Computed values

Formula; Space group; Method; Remark; Result; experiment
demicheleite-(I) (BiIS); Pnma; r2SCAN+D4; -; formation energy per atom -0.5 eV atom⁻¹; formation enthalpy -0.4204 eV/atom (powder, 298 K, EMF of concentration cells)
NbIr; P4/mmm; optB88-vdW; -; "polycrystalline shear modulus G 104 GPa; aggregate Young's modulus 275 GPa; polycrystalline Poisson's ratio ν 0.324; C11 432 GPa; C12 142 GPa; C13 192 GPa"; Young's modulus 268 GPa (L1_0)
V2AlC MAX phase; P63/mmc; BEEF-vdW; -; bulk modulus B_0 174 GPa; bulk modulus 152 GPa (polycrystal, ultrasonic speeds of sound)
Ba2CuTeO6; C2/m; BLYP; it relaxed far from the starting structure; local spin moment on Cu 0.52 μ_B; -